Simulation summary

Task: estimate the r2SCAN+rVV10 result for S$_6$As$_4$O$_6$ (02$\bar{2}$1) (space group No. 166).
Answer: surface energy γ 0.19 J/m²

Task: estimate the r2SCAN result for NbZr$_4$Mg$_3$N$_8$ (space group No. 166).
Answer: optical transmission window width above the lowest-energy plasmon 0.00 eV, photon-energy span of the hyperbolic band 0.00 eV, C*$_{ab}$ 24, CIELAB L* 45, a* value 24 and b* color value (+ yellow, − blue) -3

Task: estimate the r2SCAN+rVV10 result for Mg(OH)Br (space group P-3m1).
Answer: magnetization M 0.00 μB/atom

Q: What does HSE06 give for ScOF (space group No. 29)?
A: The calculated energy gap is 6.36 eV.

Q: What does r2SCAN give for NbTaAl$_2$Sr$_2$O$_{10}$ (space group No. 13)?
A: The magnetization M is 0.00 μB/atom.

Task: estimate the r2SCAN result for Hf4NiSi (space group P4/mcc).
Answer: bulk elastic modulus 143 GPa

Task: estimate the Boltzmann equation in r2SCAN result for AlMgAsSe (space group No. 160) (temperature: 300, grain: 20).
Answer: directionally averaged lattice thermal conductivity κ$_L$ at 300 K from the r2SCAN phonon BTE 29.64 W/(m·K), smallest principal value of the lattice thermal conductivity tensor at 300 K from the Boltzmann transport equation with r²SCAN 22.67 W/(m·K), max/min LTC anisotropy at 300 K (DFT-r2SCAN + BTE) 1.46, mean ratio of phonon line width to phonon frequency at 300 K (DFT-BTE, r2SCAN) 0.49 %, off-diagonal fraction κ$_{OD}$/κ$_L$ at 300 K (BTE, r2SCAN) 0.20 % and r²SCAN κ$_l$,avg at T = 300 K and grain size d = 20 nm 5.6 W/(m·K)

Task: estimate the r2SCAN result for Zr$_4$MgN$_6$ (space group No. 12) (temperature: 300).
Answer: largest principal value of the r2SCAN BTE lattice thermal conductivity tensor at 300 K 13.83 W/(m·K), isotopically pure average lattice thermal conductivity at 300 K (r2SCAN, BTE) 9.68 W/(m·K), four-phonon scattering fraction for heat-carrying modes at 300 K from the Boltzmann transport equation with r2SCAN 7.2 %, phonon MFP at 50% of cumulative κ$_L$ at 300 K from the Boltzmann transport equation with r2SCAN 52.8 nm, lattice thermal conductivity along the a axis at 300 K from the Boltzmann transport equation with r2SCAN 7.42 W/(m·K) and BTE-calculated b-direction phonon thermal conductivity κ$_{ph}$ at 300 K in r2SCAN 13.83 W/(m·K)

Q: What does r2SCAN give for ReHo$_2$H$_6$ (space group No. 225)?
A: The formation energy is -0.57 eV/atom.

Task: estimate the PBE0 result for NaScTi2O6 (space group R3) (remark: without LO-TO splitting).
Answer: maximum zone-center phonon frequency (no LO-TO splitting) 786 cm^-1

Q: What does Boltzmann equation in r2SCAN+rVV10 give for perovskite ZrBaS$_3$ (space group No. 62)?
A: The off-diagonal fraction κ$_{OD}$/κ$_L$ at 300 K (BTE, r2SCAN) is 21.99 %, the max/min LTC anisotropy at 300 K (DFT-r2SCAN + BTE) is 1.15, the smallest principal value of the lattice thermal conductivity tensor at 300 K from the Boltzmann transport equation with r²SCAN is 1.84 W/(m·K), the mean ratio of phonon line width to phonon frequency at 300 K (DFT-BTE, r2SCAN) is 4.42 % and the mean phonon thermal conductivity κ$_{ph}$ at 300 K calculated using r2SCAN with van der Waals corrections is 1.97 W/(m·K).
In experiments on it, the thermal conductivity is 1.55 W/(m K) (295 K, time-domain thermoreflectance).

Task: estimate the r2SCAN+rVV10 result for PtMgS$_3$ (space group No. 148).
Answer: G 39 GPa and elastic modulus 104 GPa

Task: estimate the HSE06 result for MoVO$_5$ (space group No. 129) (remark: the magnetic order is undecided).
Answer: magnetization M 0.00 μB/atom

Q: What does r2SCAN give for Pt$_2$Fe$_3$ (space group No. 139)?
A: The magnetization M is 2.03 μB/atom.

Q: What does r2SCAN give for HgCdI4 (space group P-4m2)?
A: The formation energy is -0.54 eV/atom.

Task: estimate the DD-r2SCANH with spin-orbit coupling result for AlIrSi (space group No. 41).
Answer: DD-r2SCANH minimum direct gap minus fundamental gap 0.09 eV